Computed values

| compound | space group | case | method | remark | calculated E_g^dir [eV] | lab value |
|---|---|---|---|---|---|---|
| wurtzite zinc sulfide | P63mc | biaxially strained by +1% in the (0001) plane | PBEsol | - | 1.906 | unstrained ZnS (2H, P63mc): band gap 3.91 eV (2 K, gap at Gamma) |
| AuCu5I6 | P3m1 | -2% biaxial strain in the (11-20) plane | PBEsol | - | 0.807 | - |
| Al1 B1 N2 | P3m1 | - | GW (G₀W₀@PBE) | - | 6.489 | - |
| Cs1 H4 Li1 O5 S1 | Cm | biaxially strained by -3% in the (001) plane | HSE06@PBE | - | 6.388 | - |
| silica | P1 | - | HSE06@PBE | - | 7.543 | SiO2 (P42/mnm): optical gap 8.75 eV (single crystal, 290 K, optical absorption threshold) |
| Mg1 O6 Sc2 Sn1 | P-6m2 | - | PBEsol | - | 1.309 | - |
| Mg2AsI | R3m | - | PBEsol | - | 0.672 | - |
| zirconium silicate | F-43m | - | optB86b-vdW | - | 4.658 | - |
| tausonite (strontium titanate) | - | -1% [001] uniaxial strain | optB88-vdW | - | 2.204 | unstrained SrTiO3 (cubic perovskite, Pm-3m): smallest direct gap 3.75 eV (Γ-Γ) |
| Ge1 Hf2 O8 Si1 | C2/m | - | HSEsol | - | 3.248 | - |
| CdHgSeTe | R3m | - | HSE06+D3(BJ) | - | 0.287 | - |
| Ag1 In2 Li1 Se4 | I-4 | - | PBE0@PBE | - | 2.377 | - |
| Bi2 Mo1 O6 | Cmce | under 4 GPa | HSE06@PBE | doubtful: the step to a band edge, which was taken from another method's bands, may not hold here | 0.977 | - |
| Sb2 Sc2 Se3 Te3 | Pm | - | LDA | - | 0.446 | - |
| BaSrZr2O6 | Imm2 | at 16 GPa | r2SCAN+rVV10 | - | 4.291 | - |
| Al1 B1 Sb2 | R3m | under 3 GPa | r2SCAN | doubtful: the gap is so narrow that the bands may be crossed or inverted | 0.026 | - |
| bismoclite (bismuth oxychloride) | - | - | HSE06@PBE | - | 4.107 | smallest direct gap 3.5 eV (298 K, optical absorption) |
| GaAlN2 | Pmn21 | - | GW (G₀W₀@PBE) | - | 4.370 | - |
| Ge1 Mg2 O6 Si1 | Cc | biaxially strained by +1.2% in the (010) plane | HSE06@PBE | - | 5.360 | - |
| InTe | R3m | - | PBE+D3 | - | 0.229 | InTe (I4/mcm): band gap 0.22 eV (polycrystal, optical absorption) |
| Mo2 Se7 Te1 W2 | Pm | - | r2SCAN+D3(BJ) | - | 1.247 | - |
| gallium phosphide | Pa-3 | - | HSE06@PBE | - | 0.767 | GaP (zincblende, F-43m): smallest direct gap 2.78 eV (300 K, at zone centre) |
| Ge2 S1 Se1 | Pmn21 | - | SCAN | - | 1.232 | Ge2 S1 Se1 (alloy, Pnma): smallest direct gap 1.38 eV (polarised absorption and photoreflectance) |
| AlGaF6 | R-3 | +0.75% biaxial strain in the (0001) plane | revTPSS | - | 5.986 | - |